Computed values

With PET-OMAD-S+D3(BJ) (machine-learned potential), we obtain for TeSeO6 (space group R-3) (+2.4% uniaxial strain along [0001]) an average volume per atom of 10.7 A^3/atom.
Calculations on ordered Na0.5Rb0.5Au (space group P4/mmm, tetragonal) with DFT-HSE06 (remark: doubtful: it includes the strain energy of another functional's geometry) yield a ΔHf of -0.17 eV/atom.
Calculations on ordered GaP0.2Sb0.8 (space group I-4, tetragonal) with vdW-DF-cx (remark: doubtful: the gap is so narrow that the bands may be crossed or inverted) yield a calculated band gap of 0.10 eV.
Calculations on AlN (space group F-43m) (-2% uniaxial strain along [110]) with evGW0@r2SCAN yield a calculated Eg^dir of 6.400 eV. Measurements on AlN (F-43m) find a smallest direct gap of 5.93 eV (film, spectroscopic ellipsometry).
With DFT-PBEsol, we obtain for Sc3GeTe2 (space group P-3m1, trigonal) a room-temperature resistivity of 29.9 μΩ-cm.
With DFT-r2SCAN, we obtain for Heusler Co2MnGa (+1.6% uniaxial deformation along [110], cell otherwise fixed) a magnetic moment of 1.11 μB per atom. In the lab, unstrained Co2MnGa (cubic Heusler, Fm-3m) shows a saturation moment per atom of 1 μB.
Calculations on WPt2Cu (space group P4/mmm, tetragonal) ((100)-plane biaxial strain: -1.5%) with DFT-r2SCAN yield a unit cell dimension c of 7.328 angstrom, a crystal density of 18.74 g/cm^3, a mean NN distance of 2.666 angstrom, a shortest bond length from Cu to its first coordination sphere of 2.645 angstrom, a maximum distance from Cu to its first-shell neighbors of 2.815 angstrom and a perpendicular strain ε⊥ along the (100) normal of 1.278 %.
Calculations on Sn5SSe3Te (space group R3m) with HISS yield a calculated Eg^dir of 0.442 eV.
Calculations on Nb2VMn3 (space group P4/mmm, tetragonal) ((110)-plane biaxial strain: +3%) with DFT-r2SCAN yield a density of states within about 0.2 eV of the Fermi energy of 0.303 states/eV per atom, an E_strain of 26.61 meV/atom and an average in-plane normal stress (+ tensile, − compressive) of 9.916 GPa.
With PET-OMat-S+D3(BJ) (machine-learned potential), we obtain for ordered Ga0.4Al0.6Sb (space group R3m, rhombohedral) a mean κ_lat (T = 300 K) of 25.79 W/mK, a κL (⊥ c, 300 K) of 28.39 W/mK, a phonon thermal conductivity along the c-axis at 300 K of 20.59 W/mK and a directionally averaged lattice thermal conductivity at 300 K without isotope scattering of 26.23 W/mK.
With DFT-HSE06, we obtain for B19 WIr ((010)-plane biaxial strain: -1.5%) (remark: without LO-TO splitting) a highest phonon wavenumber at q = 0 (without LO–TO splitting) of 206 cm-1.
Calculations on Cu2PtAl3 (space group Cmmm, orthorhombic) with PET-OMat-S (machine-learned potential) (remark: without LO-TO splitting) yield a highest phonon wavenumber at q = 0 (without LO–TO splitting) of 351 cm-1.
With PBEsol+DMFT, we obtain for V4Ni (space group Fmmm) a maximum long-time d-shell magnetic moment in the paramagnetic phase of 0.406 Bohr magnetons, a maximum short-time (τ = 0) d-shell moment of 1.968 Bohr magnetons and a quasiparticle mass enhancement factor m*/mb of 1.386.
Calculations on TaAu2Ga (space group Cmmm, orthorhombic) with DFT-HSE06 yield an average volume per atom of 17.1 A^3/atom.
With DFT-r2SCAN, we obtain for rocksalt BaTe an average volume per atom of 44.1 A^3/atom. When it is measured, the volume is 42.62 Å³/atom (diffraction).
With DFT-r2SCAN, we obtain for MgO (space group P4_2/mnm, tetragonal) a lowest zone-center optical phonon frequency (negative if imaginary) of 108.9 cm-1.
Calculations on ZnP2 (space group Pna2_1, orthorhombic) with DFT-r2SCAN yield a lowest zone-center optical phonon frequency (negative if imaginary) of 87.99 cm-1, a mean κ_lat (T = 300 K) of 20.92 W/mK and a directionally averaged lattice thermal conductivity at 300 K without isotope scattering of 21.61 W/mK. Measurements on ZnP2 (P41212) find a thermal conductivity of 14 W/(m K) (single crystal, 300 K).
With DFT-r2SCAN, we obtain for wurtzite ZnS (space group P6_3mc, hexagonal) (applied [0001]–[11-20] shear of +1.5%) an E_strain of 0.385 meV/atom and a τ_shear of 0.433 GPa.
With DFT (LDA), we obtain for ordered AgBr0.2I0.8 (space group I4/mmm, tetragonal) (remark: doubtful: it includes the strain energy of another functional's geometry) a ΔHf of -0.35 eV/atom.
With OFR2, we obtain for Pb2CaAsBr2Cl (space group P4/mmm, tetragonal) a density of states within about 0.2 eV of the Fermi energy of 0.116 states/eV per atom.
With DFT-r2SCAN, we obtain for Al2NP (space group P3m1, trigonal) ((0001)-plane biaxial strain: +1%) a lowest zone-center optical phonon frequency (negative if imaginary) of 90.01 cm-1.
With DFT-HSE06, we obtain for Y3Zr3Sb2As4 (space group P-1, triclinic) a ΔHf of -1.36 eV/atom.
With PET-OMat-S (machine-learned potential), we obtain for YCu2Si2 (space group I4/mmm, tetragonal) (remark: without LO-TO splitting) a highest phonon wavenumber at q = 0 (without LO–TO splitting) of 442 cm-1.
Calculations on HfTiMoCu (space group P4mm, tetragonal) with DFT-HSE06 yield a lowest zone-center optical phonon frequency (negative if imaginary) of 83.32 cm-1.